DFT (PBEsol) gives UIrSn2 (Immm) a net moment of 0.6 μB per atom. BLYP predicts that manganese nickel fluoride (MnNiF6) (R-3) has a net moment of 0.6 μB per atom. Experimentally, MnNiF6 (R-3) has a saturation moment per atom of 0.569 μB (LiSbF6 type, 4.2 K, magnetization vs 1/H). r²SCAN+SOC gives VRuCoGa (P4mm) a net moment of 0.3 μB per atom. In experiments on VRuCoGa (alloy, Pm-3m), the saturation moment per atom is 0.21 μB (5 K, VSM magnetisation isotherm up to 40 kOe). HSEsol gives Ba2MnTeO6 (Fm-3m) a net moment of 0.5 μB per atom. HSE03 gives cesium trichlorocobaltate(II) (P6_3/mmc) (+1.5% biaxial strain in the (0001) plane) a net moment of 0.6 μB per atom. DFT (PBEsol) gives Fe3Ir5 intermetallic (P2/m) a net moment of 0.0 μB per atom. hybrid DFT (HSE06) gives CoAg intermetallic (R-3m) (+1.6% biaxial strain in the (0001) plane) (remark: doubtful: the cells may be in different spin or electronic states, so their differences needn't come from the stated change) a net moment of 1.0 μB per atom. hybrid DFT (HSE06) predicts that Hg2Mn2STe3 (Pmmm) has a net moment of 1.2 μB per atom. SOGGA11 gives Cu4CrTe3Se (Cm) a net moment of 0.2 μB per atom. hybrid DFT (HSE06) gives Ca2VO4 (I-42d) (spins alternating (001) planes) a net moment of 0.0 μB per atom. BLYP predicts that PtNi4 (I4/m) has a net moment of 0.6 μB per atom. DFT (r2SCAN) predicts that Mn2CoMg intermetallic (F-43m) (remark: not the ground state) has a net moment of 2.1 μB per atom. PBEsol+SOC gives RuFe3Cd4 (P4/mmm) a net moment of 1.0 μB per atom. BEEF-vdW gives Pu4YCo3 (I4/mcm) (remark: doubtful) a net moment of 2.7 μB per atom. DFT-LDA gives V2MoS4Se2 (P-6m2) a net moment of 0.1 μB per atom. DFT (r2SCAN) predicts that CrHfF6 (I4/mmm) (at 9 GPa) has a net moment of 0.5 μB per atom. hybrid DFT (HSE06) gives dinickel orthosilicate spinel (+2% biaxial strain in the (001) plane) a net moment of 0.6 μB per atom. OFR2 predicts that Co2Pt7 intermetallic (P-31m) has a net moment of 0.6 μB per atom. SCAN+rVV10 predicts that thallium nickel indium fluoride (TlNiInF6) (P312) has a net moment of 0.2 μB per atom. WC predicts that RuFe2ZnC (P4/mmm) (+1.2% uniaxial strain along [001]) has a net moment of 0.8 μB per atom. BEEF-vdW predicts that Mn2Mo2Cr3Ru intermetallic (Pmmm) (at 3 GPa) (remark: doubtful) has a net moment of 0.4 μB per atom. DFT (PBEsol) gives Mn3Al5 intermetallic (P4/mmm) a net moment of 0.5 μB per atom. DFT (PBEsol) predicts that cobalt iron silicide (Co2FeSi) (Fm-3m) has a net moment of 1.3 μB per atom. Experimentally, it has a saturation moment per atom of 1.49 μB (bulk). AM05 predicts that CoNi5 intermetallic (P4/mmm) (+1% biaxial strain in the (001) plane) has a net moment of 0.8 μB per atom.